First-principles data

defect chalcopyrite HgAl2Se4 (space group I-4); r2SCAN+rVV10; V/N: 25.5 A^3/atom [experimental value: volume = 24.99 Å³/atom (diffraction)]